Experiment gives GdRu2Ge2 (I4/mmm) a saturation moment per atom of 1.4 μB (in a saturating field, 2 K, vibrating-sample magnetometry). We ran DFT-PBEsol on GdRu$_{2}$Ge$_{2}$ (I4/mmm, #139) (remark: doubtful) and found that its net spin moment is 1.41 μ_B/atom.
We ran DFT-PBE on RuFe$_{5}$Pt$_{2}$ (Cmmm, #65) (+0.75% shear deformation between [100] and [010]) and found that its avg. NN distance r$_{NN}$ is 2.628 angstrom, its minimum first-shell coordination distance d$_{min}$ of Pt is 2.630 angstrom and its distance from platinum to the furthest atom in its first coordination sphere is 2.697 angstrom.
When WCo$_{2}$Al (Fm$\bar{3}$m, #225) (FM state) is calculated with DFT (LDA) (remark: doubtful: it includes the strain energy of another functional's geometry), the E$_{form}$ is -0.22 eV per atom.
We ran DFT-PBE on Sn$_{4}$Ge$_{3}$Si$_{3}$ (Imm2, #44) (-1.5% [001] uniaxial strain) and found that its mean atomic volume is 27.3 Å³ per atom.
We ran SCAN on manganese diiodide (C2/m, #12) (-0.8% [010] uniaxial strain) and found that its net spin moment is 0.00 μ_B/atom.
We ran RPBE on Ba$_{2}$TiTaO$_{6}$ (P4/mmm, #123) (+2% biaxial strain parallel to (001), zero out-of-plane strain) and found that its density of electronic states g(E) within roughly 0.2 eV on either side of the Fermi level is 0.258 states/eV per atom, its spin polarization around the Fermi energy is 22.91 % and its maximum site-projected spin moment is 0.387 μ_B.
When Ti3NbCo12 (Cmmm) (-2.25% biaxial strain in the (010) plane) is calculated with TPSS, the mean atomic volume is 10.9 Å³ per atom.
When InNbS2Se2 (Pm) (+0.75% uniaxial strain along [001]) is calculated with rev-vdW-DF2, the calculated bandgap energy is 0.00 eV.
Measurements on MnTe (P63/mmc) find a band gap of 1.3 eV (roughly, an indirect gap, at liquid-helium temperature, on a bulk sample). We ran DFT-PBE on manganese monotelluride (Cmcm, #63) ([010] axis strained by +2.4%, remaining dimensions unchanged) and found that its calculated bandgap energy is 0.00 eV.
When KSrHfBiO$_{6}$ (F$\bar{4}$3m, #216) (biaxial ε$_{∥}$ = +2.25%, (001) plane) is calculated with DFT (r2SCAN) (remark: doubtful), the directional harmonic mean hole mass ⟨1/m$_{h}$*⟩⁻¹ is 1.379 mₑ.
When unstrained TiN (Fm-3m) is measured, the volume is 9.49 Å³/atom (diffraction). When osbornite (titanium(III) nitride) (+1% [111] uniaxial strain) is calculated with DFT-PBEsol, the mean atomic volume is 9.4 Å³ per atom.
We ran PET-MAD-S 1.6 (machine-learned potential) on Y$_{2}$CdS$_{4}$ (Fd$\bar{3}$m, #227) (at 1.5 gigapascals) and found that its mean atomic volume is 24.9 Å³ per atom.
When NaLi$_{2}$Sc$_{3}$N$_{3}$Cl$_{3}$ (Cm, #8) (biaxial ε$_{∥}$ = +1.2%, (010) plane) is calculated with PET-OMat-S (machine-learned potential), the strain energy per atom is 1.577 meV/atom and the mean in-plane normal stress in the tension-positive convention is 1.371 GPa.
We ran DFT-PBEsol on Pb2TeSeO6 (Pm) (on the lattice of Ba2TeSeO6) and found that its directional harmonic mean hole mass ⟨1/m$_{h}$*⟩⁻¹ is 0.953 mₑ.
When Li7Pb2 (Cmmm) is calculated with r2SCAN+rVV10, the density of electronic states g(E) within roughly 0.4 eV on either side of the Fermi level is 0.171 states/eV per atom.
When a two-dimensional (2D) nanosheet of Sc₂SSeTe is calculated with DFT (LDA), the conduction-band effective mass is 0.71 mₑ.
We ran PBE+D3 on CaGa$_{4}$O$_{7}$ (C2/c, #15) (biaxial ε$_{∥}$ = -2%, (001) plane) and found that its conduction-band effective mass is 0.36 mₑ.
We ran SevenNet-0 (machine-learned potential) on InGaSeTe (Fmmm, #69) (+3.6% [100] uniaxial strain) and found that its strain energy per atom is 5.537 meV/atom and its uniaxial tensile stress (negative in compression) is 1.691 GPa.
When WVS2Se2 (P3m1) is calculated with PBE+D3(BJ), the cell length a is 3.215 angstrom, the lattice constant c is 12.23 angstrom, the density is 6.931 g/cm³, the avg. NN distance r$_{NN}$ is 2.419 angstrom, the minimum first-shell coordination distance d$_{min}$ of W is 2.409 angstrom and the distance from tungsten to the furthest atom in its first coordination sphere is 2.532 angstrom.
We ran DFT-PBEsol on GaBP$_{2}$ (P3m1, #156) (biaxial ε$_{∥}$ = +1%, (0001) plane) and found that its ε$_{zz}$ (z normal to the (0001) plane) is -0.259 %.
When Ga$_{4}$ScAlN$_{6}$ (Cm, #8) (-3.6% [001] uniaxial strain) is calculated with DFT (r2SCAN), the cell length a is 11.91 angstrom, the cell parameter along the b axis is 3.249 angstrom, the lattice constant c is 7.357 angstrom, the density is 5.226 g/cm³, the avg. NN distance r$_{NN}$ is 1.927 angstrom and the minimum first-shell coordination distance d$_{min}$ of Al is 1.873 angstrom.
When Cd4Se3Te (P3m1) (-2.4% biaxial strain in the (0001) plane) is calculated with DFT (LDA), the strain energy per atom is 9.022 meV/atom and the mean in-plane normal stress in the tension-positive convention is -2.078 GPa.
When niobium monoarsenide (P6$_{3}$mc, #186) is calculated with PET-MAD-S 1.6 (machine-learned potential) (remark: doubtful: it relaxed to a cell whose proportions differ from the given one's by over 8%), the relative energy E$_{rel}$ (reference: I41md structure) is 823.0 meV/atom.
When LaSc (P4/mmm, #123) (biaxial ε$_{∥}$ = -1%, (001) plane) is calculated with DFT (LDA), the calculated bandgap energy is 0.00 eV.
We ran vdW-DF-C09 on InGaAsBi (Cm, #8) (remark: doubtful) and found that its density of electronic states g(E) within roughly 0.2 eV on either side of the Fermi level is 0.057 states/eV per atom.
We ran PET-OMat-S (machine-learned potential) on Fe$_{2}$CoIn (P4/mmm, #123) (remark: without LO-TO splitting) and found that its highest-frequency Γ mode without LO–TO splitting is 249 cm⁻¹.
Experiment gives La2O3 (C-form, Ia-3) an optical gap of 5.6 eV (film, onset of strong absorption, UV absorption edge). When hexagonal lanthanum(III) oxide is calculated with PBE0, the calculated smallest direct gap is 6.198 eV.
We ran DFT-PBEsol on a two-dimensional crystal of BaIn$_{2}$Te$_{4}$ (in the unit cell of BaBi$_{2}$Te$_{4}$) and found that its IP is 5.80 eV.
When AuBi$_{2}$Sb$_{2}$ (Aea2, #41) is calculated with MACE-MPA-0 (machine-learned potential) (remark: without LO-TO splitting), the highest-frequency Γ mode without LO–TO splitting is 107 cm⁻¹.
We ran HSE06@PBE on Ga$_{8}$TeSe$_{7}$ (P3m1, #156) (+1.5% [11$\bar{2}$0] uniaxial strain) and found that its calculated smallest direct gap is 1.092 eV.
When a two-dimensional crystal of hafnium silicon telluride (under an in-plane biaxial strain of +2%) is calculated with SevenNet-0 (machine-learned potential), the strain energy per atom is 7.231 meV/atom and the mean in-plane 2D stress (positive = tensile) is 2.554 N/m.
We ran DFT-PBEsol on α-aluminium oxide (R$\bar{3}$c, #167) (biaxial ε$_{∥}$ = -2.4%, (0001) plane) and found that its directional harmonic mean hole mass ⟨1/m$_{h}$*⟩⁻¹ is 1.181 mₑ.